Simulation summary

Q: What does HSE12s give for InGaSb2 (P3m1)?
A: The mean atomic volume is 31.7 Å^3/atom.

Task: estimate the AM05 result for monoclinic MgZnMo₂O₈ (P2, no. 3) (remark: doubtful: the differences between the cells may be largely numerical noise or rounding).
Answer: harmonic mean of the directional hole effective masses 2.251 mₑ

Q: What does mBEEF give for Bi2Te3 (P-3m1) (+2% biaxial strain in the (0001) plane, other dimensions held)?
A: The computed band gap is 0.78 eV.
In experiments on unstrained Bi2Te3 (phase not stated), the band gap is 0.15 eV (approximate value).

Task: estimate the PBEsol result for orthorhombic beryllium silicon nitride (uniaxial strain ε = -1.6% along [010]).
Answer: maximum first-shell N–neighbour separation r_max 1.775 Å and mean lateral strain ε_lat 0.278 %

Q: What does SevenNet-0 (machine-learned potential) give for Li3CuF6 (R3)?
A: The Hill-averaged shear modulus GH is 22.74 GPa, the modulus of elasticity (Hill average) is 59.70 GPa, the elastic stiffness constant C11 is 90.90 GPa, the elastic stiffness constant C12 is 39.77 GPa, the elastic stiffness constant C13 is 33.07 GPa and the elastic stiffness constant C33 is 85.93 GPa.

Q: What does WC give for rhombohedral InBiS₂ (R3̄m, no. 166) (+1.6% (0001) biaxial strain)?
A: The electronic density of states near the Fermi level (within about 0.2 eV) is 0.149 states/eV per atom, the energy difference ΔE with respect to the unstrained lattice is 4.560 meV atom⁻¹ and the mean in-plane stress σ∥ (positive = tensile) is 1.699 GPa.

Task: estimate the r2SCAN result for tetragonal W₃ReO₁₂ (I4mm, no. 107).
Answer: formation enthalpy -2.12 eV atom⁻¹

Q: What does rev-vdW-DF2 give for dehydroxylated pyrophyllite (Al₂Si₄O₁₁)?
A: The me* is 0.50 mₑ.

Task: estimate the SCAN result for monoclinic AuAgS₄ (P2/c, no. 13).
Answer: me* 0.33 mₑ

Task: estimate the r2SCAN result for Cs3NbO2S2 (Imm2) (on the lattice of Cs3VO2S2).
Answer: harmonic mean of the directional hole effective masses 1.935 mₑ

Task: estimate the PET-OMat-S (machine-learned potential) result for V2FeGaN (P4/mmm) (remark: without LO-TO splitting).
Answer: maximum zone-center phonon frequency (no LO-TO splitting) 644 1/cm

Q: What does r2SCAN give for rhombohedral Cd₅Be₃Se₆Te₂ (R3m, no. 160)?
A: The harmonic mean of the directional hole effective masses is 0.317 mₑ.

Q: What does rev-vdW-DF2 give for rhombohedral Na₂PdI₆ (R3̄, no. 148)?
A: The density is 4.867 g/cc, the average nearest-neighbor distance ⟨dNN⟩ is 2.830 Å, the lattice parameter a is 7.622 Å, the length of lattice vector c is 18.59 Å and the avg. 1NN shell distance (I site) is 2.729 Å.

Q: What does HSE06 give for monoclinic Co₂Pt₂Ni₃ (C2/m, no. 12) (uniaxial strain ε = +1.6% along [010]) (remark: doubtful: it relaxed to a cell whose proportions differ from the given one's by over 8%)?
A: The net magnetic moment μ is 1.08 μ_B/atom.

Task: estimate the r2SCAN result for CdHg3STe3 (Amm2).
Answer: mean atomic volume 33.0 Å^3/atom

Task: estimate the MACE-MPA-0 (machine-learned potential) result for cupric molybdate-III (+1% (001) biaxial strain).
Answer: mean atomic volume 11.9 Å^3/atom
In experiments on unstrained CuMoO4 (P-1), the volume is 11.13 Å³/atom (diffraction).